CuGd2RbS4 (Cmcm), P(S) center (next to 2 Cu), 1 in 16
functional: DFT-PBEsol
a: 3.957 Å
cell length b: 13.70 Å
unit-cell parameter c: 13.65 Å
⟨d⟩ from the doped site to its 2 NNs: 2.270 Å
lattice volume change on a per-atom basis: 0.455 %

CuLaO3 (R-3c), Cl(Cu) center, 1 in 8
functional: DFT-r2SCAN
a: 5.527 Å
unit-cell parameter c: 13.21 Å
⟨d⟩ from the doped site to its 6 NNs: 1.725 Å
lattice volume change on a per-atom basis: 1.537 %

W2OF8 (C2/m), Ta(W) center, 1 in 6
functional: r2SCAN+rVV10
a: 5.832 Å
cell length b: 8.718 Å
unit-cell parameter c: 6.538 Å
⟨d⟩ from the doped site to its 6 NNs: 1.944 Å
lattice volume change on a per-atom basis: -0.178 %

In2CdSeTe3 (P1), Zr(In) center (site 1 of 2), 1 in 10
functional: DFT-r2SCAN
a: 6.250 Å
cell length b: 6.275 Å
unit-cell parameter c: 7.606 Å
⟨d⟩ from the doped site to its 4 NNs: 2.750 Å
lattice volume change on a per-atom basis: 0.577 %

Bi2Se2Te, I(Se) center (6-fold site) in a sheet, 1 in 14
functional: DFT-r2SCAN
a: 4.284 Å
vertical height h between the lowest and highest atoms: 7.138 Å
⟨d⟩ from the doped site to its 6 NNs: 3.336 Å
relative change in area per atom: 2.194 %

ScBN2 (P3m1)
functional: DFT-HSE06
a: 3.080 Å
unit-cell parameter c: 4.939 Å
crystallographic density D_x: 3.429 g cm⁻³
⟨d_NN⟩: 1.688 Å
min. internuclear distance: 1.465 Å

Cr4CuSnSe8 (I-4m2), Cl(Se) center (next to 3 Cr and 1 Cu), 1 in 16
functional: DFT-PBEsol
a: 7.490 Å
unit-cell parameter c: 10.60 Å
⟨d⟩ from the doped site to its 4 NNs: 2.646 Å
lattice volume change on a per-atom basis: 1.609 %

VWS3Se (Imm2)
functional: r2SCAN+D3(BJ)
a: 3.200 Å
cell length b: 24.90 Å
unit-cell parameter c: 5.542 Å

Y4AsSe3 (Cmmm)
functional: DFT-r2SCAN
a: 8.185 Å
cell length b: 11.57 Å
unit-cell parameter c: 4.083 Å

Sc6SbSe5 (C2/m)
functional: DFT-r2SCAN
a: 6.780 Å
cell length b: 11.74 Å
unit-cell parameter c: 6.783 Å
crystallographic density D_x: 5.132 g cm⁻³
⟨d_NN⟩: 2.726 Å
lattice angle β of the conventional cell: 109.5 °

Hf2TiNi (P4/mmm)
functional: DFT-r2SCAN
a: 3.122 Å
unit-cell parameter c: 7.203 Å
crystallographic density D_x: 10.97 g cm⁻³
⟨d_NN⟩: 2.794 Å
average distance from Hf to its 13 nearest neighbors: 2.964 Å

ZnMg4Sr (Pmma), Ag(Mg) center (next to 6 Mg, 4 Sr and 2 Zn), 1 in 16
functional: DFT-r2SCAN
a: 8.504 Å
cell length b: 4.467 Å
unit-cell parameter c: 7.940 Å
⟨d⟩ from the doped site to its 12 NNs: 3.271 Å
lattice volume change on a per-atom basis: -1.479 %

Zn3Hf5 (P4/mmm)
functional: DFT-r2SCAN
a: 3.234 Å
unit-cell parameter c: 14.58 Å
crystallographic density D_x: 11.86 g cm⁻³
⟨d_NN⟩: 2.877 Å
min. internuclear distance: 2.852 Å

wurtzite InN (P63mc), Ru substituting for In, 1 in 24
functional: DFT-r2SCAN
a: 3.541 Å
unit-cell parameter c: 5.720 Å
⟨d⟩ from the doped site to its 4 NNs: 1.967 Å
lattice volume change on a per-atom basis: -0.392 %

Ga4Se4TeS (Pmm2)
functional: DFT-HSE06
a: 7.162 Å
cell length b: 7.168 Å
unit-cell parameter c: 11.13 Å
crystallographic density D_x: 4.386 g cm⁻³
⟨d_NN⟩: 2.383 Å
average distance from Ga to its 4 nearest neighbors: 2.443 Å

Nb2Ti3C4 (C2/m)
functional: DFT-r2SCAN
a: 10.22 Å
cell length b: 3.111 Å
unit-cell parameter c: 7.549 Å
crystallographic density D_x: 5.979 g cm⁻³
⟨d_NN⟩: 2.118 Å
lattice angle β of the conventional cell: 119.1 °

Al3InAsSb3 (Pm), Ga(Al) center (next to 1 As and 3 Sb), 1 in 12
functional: DFT-r2SCAN
a: 7.520 Å
cell length b: 4.339 Å
unit-cell parameter c: 7.545 Å
⟨d⟩ from the doped site to its 4 NNs: 2.640 Å
lattice volume change on a per-atom basis: -0.074 %

RbBaBr3 (Pmmn), Cs substituting for Rb, 1 in 6
functional: DFT-HSE06
a: 5.000 Å
cell length b: 7.956 Å
unit-cell parameter c: 10.48 Å
⟨d⟩ from the doped site to its 2 NNs: 3.480 Å
lattice volume change on a per-atom basis: 0.930 %

B2 USb, As(Sb) center, 1 in 16
functional: DFT-PBEsol
a: 3.653 Å
⟨d⟩ from the doped site to its 8 NNs: 3.074 Å
lattice volume change on a per-atom basis: -1.025 %

Au3BaSi (R3)
functional: DFT-PBEsol
a: 6.767 Å
unit-cell parameter c: 8.540 Å

Rh4FeZrMg2 (P4/mmm), In(Mg) center (site 2 of 2), 1 in 8
functional: DFT-r2SCAN
a: 4.387 Å
unit-cell parameter c: 6.262 Å
⟨d⟩ from the doped site to its 8 NNs: 2.764 Å
lattice volume change on a per-atom basis: 0.651 %

Al2InP2Sb (Imm2), Hg(Al) center (next to 4 P), 1 in 10
functional: DFT-r2SCAN
a: 4.037 Å
cell length b: 4.175 Å
unit-cell parameter c: 17.88 Å
⟨d⟩ from the doped site to its 4 NNs: 2.588 Å
lattice volume change on a per-atom basis: 1.103 %

V2Rh9Al (P4/mmm)
functional: DFT-r2SCAN
a: 3.782 Å
unit-cell parameter c: 11.35 Å

GaFe8Sc3 (Cm), Pt(Fe) center (site 1 of 4), 1 in 24
functional: DFT-r2SCAN
a: 8.567 Å
cell length b: 4.946 Å
unit-cell parameter c: 8.631 Å
⟨d⟩ from the doped site to its 6 NNs: 2.556 Å
lattice volume change on a per-atom basis: 1.168 %

Bi2Te3-type In2Te3, Sc(In) center, 1 in 14
functional: r2SCAN+rVV10
a: 4.259 Å
unit-cell parameter c: 29.61 Å
⟨d⟩ from the doped site to its 6 NNs: 2.949 Å
lattice volume change on a per-atom basis: 0.574 %

MnFePd2Ni4 (Pm), Pt substituting for Pd (site 2 of 4), 25% Pt
functional: DFT-PBEsol
a: 7.245 Å
cell length b: 3.638 Å
unit-cell parameter c: 8.117 Å
⟨d⟩ from the doped site to its 12 NNs: 2.597 Å
lattice volume change on a per-atom basis: 0.308 %

Cu4Pt2La3, film, in (001) orientation,, about 8 Å thick ({10-11} on the underlying hexagonal axes)
functional: DFT-PBEsol
a: 4.267 Å
cell length b: 10.79 Å
⟨d_NN⟩: 2.669 Å
vertical height h between the lowest and highest atoms: 5.867 Å

PtRu6Nb5 (C2/m), Ta(Nb) center (site 3 of 3), 1 in 10
functional: DFT-r2SCAN
a: 8.053 Å
cell length b: 12.78 Å
unit-cell parameter c: 4.295 Å
⟨d⟩ from the doped site to its 8 NNs: 2.677 Å
lattice volume change on a per-atom basis: -0.028 %

AgNO3 (R-3c)
functional: DFT-r2SCAN
a: 5.156 Å
unit-cell parameter c: 17.05 Å
lab value: a = 5.203, c = 17.045 Å (calcite type (NaNO3 structure), hexagonal cell, 437 K)

Co9WNbTa (Amm2)
functional: DFT-r2SCAN
a: 3.585 Å
cell length b: 5.071 Å
unit-cell parameter c: 15.22 Å

MoVS4, Cl substituting for S (next to 2 Mo and 1 V) in a sheet, 1 in 24
functional: DFT-r2SCAN
a: 3.186 Å
cell length b: 5.534 Å
vertical height h between the lowest and highest atoms: 3.138 Å
⟨d⟩ from the doped site to its 3 NNs: 2.471 Å
relative change in area per atom: -0.056 %

BaAl2Te4 (P4/nbm)
functional: DFT-r2SCAN
a: 8.652 Å
unit-cell parameter c: 6.741 Å
lab value: a = 8.516, c = 6.713 Å (diffraction)